DFT results

r2SCAN+rVV10 gives Au5Cu (space group P4/mmm) a formation energy from the elements of -0.03 eV/atom.

PBEsol gives Hf2TaNbC4 (space group Pmm2) a density of states within about 0.2 eV of the Fermi energy of 0.288 states/eV per atom, a G_VRH of 211.3 GPa, a Hill-averaged Young's modulus of 510.1 GPa, a Poisson's ratio ν_H in the Hill approximation of 0.207, a speed of sound (longitudinal, polycrystalline) of 6.847 km/s and a transverse wave speed c_T in a polycrystalline solid of 4.161 km/s.

HSE12 predicts that GaAlS2Se (space group Cm) has an atomic volume of 23.2 A^3/atom.

SevenNet-l3i5 (machine-learned potential) predicts that Y2InC (space group R-3m) has a single-crystal elastic constant C44 of 37.31 GPa, a Poisson's ratio ν_H in the Hill approximation of 0.284, a speed of sound (longitudinal, polycrystalline) of 4.786 km/s, a transverse wave speed c_T in a polycrystalline solid of 2.627 km/s and a Θ_D (elastic) of 308.6 K.

MACE-MPA-0 (machine-learned potential) predicts that ZnWF6 (space group P312) has a bulk modulus B of 45 GPa.

r²SCAN gives Cs2PdF6 (space group P-3m1) (at p = 5 GPa) an ε(0) of 4.9.

LDA gives VMo (space group Fd-3m) (remark: without LO-TO splitting) a highest optical phonon frequency at Γ of 303 cm-1.

PBEsol predicts that RuAl2 (space group I4/mmm) has a single-crystal elastic constant C44 of 172.8 GPa, a Poisson's ratio ν_H in the Hill approximation of 0.213, a speed of sound (longitudinal, polycrystalline) of 7.452 km/s, a transverse wave speed c_T in a polycrystalline solid of 4.500 km/s and a Θ_D (elastic) of 619.4 K. As measured, RuAl2 (orthorhombic TiSi2 type, Fddd) has a Debye temperature of 520 K (ceramic, from elastic constants, ultrasonic pulse echo).